Simulation summary

HfSrGeO5 (C2/c) was studied in HSE06 hybrid DFT, where its calculated minimum direct band gap equals 5.47 eV and its calculated Eg (with SOC) equals 5.46 eV. Within HSE06 hybrid DFT, hafnium zirconate (HfZrO4) (P-4m2) is found to have a calculated minimum direct band gap of 6.04 eV and a calculated Eg (with SOC) of 5.96 eV. CrGeTaN4 (P4122) was studied in HSE06 hybrid DFT, where its calculated minimum direct band gap equals 1.51 eV. Within HSE06 hybrid DFT, the mercury cadmium zinc telluride Hg2Cd2ZnTe5 (I-4m2) is found to have a calculated minimum direct band gap of 0.88 eV. SiBCP (P3m1) was studied in HSE06 hybrid DFT, where its calculated minimum direct band gap equals 4.08 eV, its theoretical density equals 3.11 g/cc and its energy above the lowest-energy combination of other phases equals 139 meV per atom. Within HSE06 hybrid DFT, magnesium silicon arsenide (MgSiAs2) (Pna21) is found to have a calculated minimum direct band gap of 2.30 eV. As measured, MgSiAs2 (I-42d) has an optical gap of 1.83 eV (at an unstated temperature). Within HSE06 hybrid DFT, the ruthenium rhodium silicide RuRh2Si4 (I41/a) is found to have a calculated minimum direct band gap of 0.36 eV. Within HSE06 hybrid DFT, indium sulfoiodide (InSI) (Pbca) is found to have a calculated minimum direct band gap of 2.65 eV, a theoretical density of 3.85 g/cc and an energy above the lowest-energy combination of other phases of -7 meV per atom. In the lab, InSI (tetragonal) shows a density of 4.11 g/cm³ (experimental density, not X-ray). the lithium zinc aluminum sulfide LiZn2AlS4 (I-4) was studied in HSE06 hybrid DFT, where its calculated minimum direct band gap equals 4.04 eV, its theoretical density equals 3.08 g/cc and its energy above the lowest-energy combination of other phases equals 11 meV per atom. the lithium magnesium platinum sulfide Li4MgPtS4 (P-1) (NM calculation) was studied in HSEsol, where its calculated minimum direct band gap equals 2.49 eV and its theoretical density equals 3.71 g/cc. Sn4SiTe5 (P1) was studied in HSE06 hybrid DFT, where its calculated minimum direct band gap equals 0.38 eV. Within HSE06 hybrid DFT, the cesium zinc phosphide CsZnP (Cmcm) is found to have a calculated minimum direct band gap of 1.59 eV, a calculated Eg (with SOC) of 1.59 eV, a theoretical density of 2.81 g/cc and an energy above the lowest-energy combination of other phases of 51 meV per atom.